First-principles data

DFT (PBEsol) run on HfSnS4 (space group I-4) finished: bulk modulus B = 11 GPa
WC run on A15 Nb3Ga finished: density of electronic states g(E) within roughly 0.4 eV on either side of the Fermi level = 1.270 states/eV per atom
DFT (PBEsol) run on cubic ordered Ta0.5Nb0.5Mo (space group Fm-3m, #225) finished: volume = 16.3 Å3/atom
DFT (PBEsol) run on trigonal AlBN2 (space group P3m1, #156) finished: theoretical band gap Eg = 4.06 eV
DFT (r2SCAN) run on B2 RuZr (space group Pm-3m) finished: resistivity ρ at 300 K = 6.3 micro-ohm cm
DFT (r2SCAN) run on hexagonal MoP, biaxial ε∥ = +1.5%, (10-10) plane finished: density of electronic states g(E) within roughly 0.2 eV on either side of the Fermi level = 0.373 states/eV per atom, average Fermi velocity = 6.359 10⁵ m/s, orientationally averaged unscreened plasma frequency = 5.426 eV, orientation-averaged ρλ product = 11.64 10⁻¹⁶ Ω m², energy relative to the unstrained structure = 9.529 meV/atom, average of the two in-plane principal stresses (tension taken as positive) = 6.936 GPa
DFT (PBEsol) run on cubic PtMg (space group P2_13, #198) finished: lowest ω_opt(Γ) (< 0 if imaginary) = 44.32 cm⁻¹
DFT (PBEsol) run on AlAs finished: volume = 22.9 Å3/atom; vs experimental value: volume 22.67 Å³/atom (diffraction)